When trigonal Ca₂Al₂S₅ (P3̄m1) is calculated with hybrid DFT (HSE06), the calculated energy band gap is 2.64 eV.
We ran hybrid DFT (HSE06) on tetragonal CuGa₂AsTe₂ (I4̄m2) and found that its calculated energy band gap is 0.87 eV.
When orthorhombic Sc₇Au₂Se₂ (Imm2) is calculated with DFT (r2SCAN), the calculated energy band gap is 0.00 eV.
We ran hybrid DFT (HSE06) on orthorhombic Ge₂N₃H (Cmc2₁) and found that its calculated energy band gap is 4.56 eV.
When defect chalcopyrite cobalt thiogallate is calculated with hybrid DFT (HSE06), the calculated energy band gap is 3.05 eV.
We ran hybrid DFT (HSE06) on tetragonal Cd₅TeS₄ (I4̄) and found that its calculated energy band gap is 1.91 eV. Experiment gives CdS0.8Te0.2 (alloy) an optical gap of 2.0 eV (film, direct allowed transition, Tauc plot).
When monoclinic Y₃InTe₂ (C2/m) is calculated with hybrid DFT (HSE06), the calculated energy band gap is 0.00 eV.
We ran r2SCAN+rVV10 on MgPd3As (C2/m) and found that its calculated energy band gap is 0.00 eV.
When rhombohedral CdGa₄Sb₄S (R3m) is calculated with hybrid DFT (HSE06), the calculated energy band gap is 0.58 eV.
When monoclinic zinc molybdate (P2/c) is calculated with rev-vdW-DF2, the calculated energy band gap is 2.15 eV. Experiment gives it a band gap of 3.17 eV (powder, diffuse reflectance).
When rhombohedral CdAlSbSe (R3m) is calculated with r2SCAN+rVV10, the calculated energy band gap is 0.89 eV.
We ran hybrid DFT (HSE06) on tetragonal Ag₃SbO₄ (P4₁22) and found that its calculated energy band gap is 1.18 eV.
When Ga2GeTe (I-42d) is calculated with DD-RSH-CAM with spin-orbit coupling, the calculated energy band gap is 1.08 eV.
When Y4Cu3Sb8 (P-4m2) (no spin) is calculated with r2SCAN+rVV10, the calculated energy band gap is 0.00 eV.
When monoclinic Ni₅Cu₆ (C2/m) is calculated with DFT (r2SCAN), the calculated energy band gap is 0.00 eV.
We ran hybrid DFT (HSE06) on monoclinic P₂TeSe₂ (C2/m) and found that its calculated energy band gap is 0.88 eV.